Calculated properties

MACE-MPA-0 (machine-learned potential) gives BeSeO₄ (beryllium selenate) [I4̄] (in the BeSO₄ lattice) (remark: without LO-TO splitting) a highest optical phonon frequency at Γ of 853 1/cm.
Stillinger-Weber (force field) predicts that CdHgSTe [P3m1] (ε_biax = -0.5% in the (0001) plane) (remark: without LO-TO splitting) has a highest optical phonon frequency at Γ of 331 1/cm.
SevenNet-l3i5 (machine-learned potential) gives BaHfZn₂ [P4/mmm] (+2% [110] uniaxial strain, lateral dimensions fixed) (remark: doubtful: it relaxed to a cell whose proportions differ from the given one's by over 8%; without LO-TO splitting) a highest optical phonon frequency at Γ of 162 1/cm.
PBEsol predicts that Mg₃Mn [Pm3̄m] (remark: without LO-TO splitting) has a highest optical phonon frequency at Γ of 296 1/cm.
r²SCAN predicts that trigonal Te [P3221] (+1.2% uniaxial strain along [0001]) (remark: without LO-TO splitting) has a highest optical phonon frequency at Γ of 140 1/cm. Experiment gives unstrained Te (trigonal, P3121) a highest zone-centre phonon of 140 cm⁻¹ (300 K, Raman scattering).
PBEsol predicts that Zn₂STe [P3m1] (at 1.5 GPa) (remark: without LO-TO splitting) has a highest optical phonon frequency at Γ of 319 1/cm.
SevenNet-0 (machine-learned potential) predicts that CsLiNb2O6 [R32] (remark: without LO-TO splitting) has a highest optical phonon frequency at Γ of 813 1/cm.
TPSS gives Ba₂AgSb [Fm3̄m] (ε_biax = +3% in the (001) plane) (remark: without LO-TO splitting) a highest optical phonon frequency at Γ of 85 1/cm.
PET-MAD-S 1.6 (machine-learned potential) gives Zr₂CN [P4/mmm] (+1.5% strain applied along the [100] axis) (remark: without LO-TO splitting) a highest optical phonon frequency at Γ of 482 1/cm.
PET-OMat-S+D3(BJ) (machine-learned potential) predicts that CrSi2 [P6422] (+2.4% uniaxial strain along [0001]) (remark: without LO-TO splitting) has a highest optical phonon frequency at Γ of 471 1/cm. As measured, unstrained CrSi2 (P6422) has a highest zone-centre phonon of 456 cm⁻¹ (single crystal, 295 K, circularly polarised Raman).
SevenNet-0 (machine-learned potential) gives PbCaTi2O6 [I-42m] (remark: without LO-TO splitting) a highest optical phonon frequency at Γ of 769 1/cm.
PBE predicts that Ba₂AlNbO₆ (barium aluminum niobate) [Fm3̄m] (remark: without LO-TO splitting) has a highest optical phonon frequency at Γ of 729 1/cm.
PET-OMat-S (machine-learned potential) gives Hg₂SSe [P3m1] (remark: without LO-TO splitting) a highest optical phonon frequency at Γ of 251 1/cm.
MACE-MPA-0 (machine-learned potential) gives Ir₂PdNiSi₄ [Pm] (remark: without LO-TO splitting) a highest optical phonon frequency at Γ of 400 1/cm.
rigid-ion Morse (force field) gives cassiterite (tin dioxide) (ε_biax = -0.75% in the (110) plane) (remark: without LO-TO splitting) a highest optical phonon frequency at Γ of 872 1/cm. When unstrained SnO2 (rutile, P42/mnm) is measured, the highest zone-centre phonon is 777 cm⁻¹ (single crystal, B2g mode).
r²SCAN gives C16 Zr₂Fe (+1.5% [100] uniaxial strain, lateral dimensions fixed) (remark: without LO-TO splitting) a highest optical phonon frequency at Γ of 248 1/cm.